Calculated properties

At the PBEsol level, Ag<sub>3</sub>NaO<sub>12</sub>Sb<sub>2</sub>Ta<sub>2</sub> in R3 (remark: doubtful: it includes the strain energy of another functional's geometry) shows an energy of mixing from Ag2TaSbO6 and Na2TaSbO6 in the R-3 structure of -1.432 meV/atom.
At the PBE level, the (100) surface of YMnAs2 in P4/nmm (3.9 Å film) shows a surface energy of 1.1 J/m2.
According to HSE03, Ge<sub>5</sub>Si in Imm2 has a computed band gap of 0.7 eV.
According to PBEsol, the V<sub>Te</sub><sup>0</sup> defect in a sheet of GaGeTe (periodic cell with 24 atoms) (remark: doubtful) has an ionization potential of 4.7 eV.
Experimentally, NbO4Y (monoclinic fergusonite, C2/c) has a band gap of 4.55 eV (powder, UV-vis diffuse reflectance). According to PBEsol, NbO<sub>4</sub>Y in P2/c has a computed smallest direct gap of 3.775 eV.
According to PBE, Au substituting for Al in TaAl3 in Pm-3m (1 in 24) has a lattice constant a of 4.003 Å, a mean distance from the doped site to its 12 nearest neighbours of 2.849 Å and a change in volume per atom of 0.228 %.
At the PBE level, a (11-20)-oriented anti-CdCl2-type Cs<sub>2</sub>O surface (thickness t = 4.1 Å) shows an ionization potential of 2.1 eV.
According to PET-MAD-S 1.6 (machine-learned potential), Sn in Cmcm has a highest zone-centre vibration of the computed cell of 184.2 cm⁻¹.
According to MEAM (force field), MnFe3Co2Ni10 in Pmm2 (close pair) (remark: doubtful: the cells may differ in a second way, such as a distortion that only some of them made, so their differences needn't come from the stated change) has an interaction energy of the pair (negative for attraction) of -0.033 eV.
At the PBE level, the Br<sub>S</sub> defect in wurtzite CdS in P6<sub>3</sub>mc (1/18 substitution) shows a lattice constant a of 4.232 Å, a lattice constant c of 6.913 Å, a mean distance from the doped site to its 4 nearest neighbours of 2.913 Å and a change in volume per atom of 2.433 %.
According to PBE, the (11-20) surface of beta-NaS in P63/mmc (4.5 Å film) has an electron affinity of 1.7 eV.
At the PBE level, the W<sub>V</sub> defect in rutile O<sub>2</sub>V in P4<sub>2</sub>/mnm (1/8 substitution) shows a density of states within about 0.4 eV of the Fermi level of 0.473 states/eV per atom, a spin polarisation near the Fermi level of 84.85 %, a net spin moment of the cell of 8.998 μB and a largest spin moment on one atom of 1.330 μB.
At the PET-OMat-S (machine-learned potential) level, P substituting for Se (site 6 of 6) in SnPt3S2Se6 in P3m1 (1 in 24) (remark: doubtful: it includes the strain energy of another functional's geometry) shows a substitution energy of 0.6 eV.
At the PBEsol level, Al<sub>2</sub>Ga<sub>3</sub>InN<sub>6</sub> in P-4m2 shows a lattice constant a of 3.206 Å and a lattice constant c of 13.62 Å.
At the LAK level, a neutral H interstitial in hcp Cu in P63/mmc (36-atom cell) shows a density of states within about 0.4 eV of the Fermi level of 0.286 states/eV per atom.
According to PBEsol, a (001)-oriented rock-salt InN surface in Fm-3m (thickness t = 11.6 Å) (remark: doubtful) has a density of states within about 0.2 eV of the Fermi level of 0.076 states/eV per atom.
At the PBE level, AsIn<sub>3</sub>P<sub>2</sub> in Imm2 shows a lowest optical phonon at the zone centre (negative if imaginary) of 57.14 cm⁻¹.
According to PBEsol+D3(BJ), an ultrathin sheet of ordered Sb<sub>2</sub>Se<sub>1.5</sub>S<sub>1.5</sub> in P2/m (1-layer slab) has an electron affinity of 5.0 eV.
According to PBE+D3(BJ), an ultrathin sheet of 1T-CNb<sub>2</sub>S<sub>2</sub> in P-3m1 (N = 2 layers) has a mean distance to the nearest neighbour of 2.326 Å, a height between the outermost atoms of 14.15 Å and a mean spacing of the layers of 8.484 Å.
According to PBE+D3, an ultrathin sheet of BiSbSeTe<sub>2</sub> in C2/m (1-layer slab) (remark: doubtful) has a hole mass (harmonic mean over directions) of 0.793 m_e.
According to SevenNet-l3i5 (machine-learned potential), KTiS2 in R-3m has a volume of 21 Å³/atom.
According to LDA, the (010) surface of TiTaSi4 in P21/m (3.6 Å film) has a work function of 4.4 eV.
At the PBEsol0 level, N substituting for O in BaSrMgTeO6 in F-43m (8.33% N) shows a computed gap between filled and empty levels of 2.513 eV, a net spin moment of the cell of 1 μB and a largest spin moment on one atom of 0.580 μB.
According to rSCAN, Ba<sub>2</sub>Hf<sub>2</sub>O<sub>9</sub>SrTi in Cmmm (remark: doubtful: it includes the strain energy of another functional's geometry) has a formation energy of -3.6 eV/atom.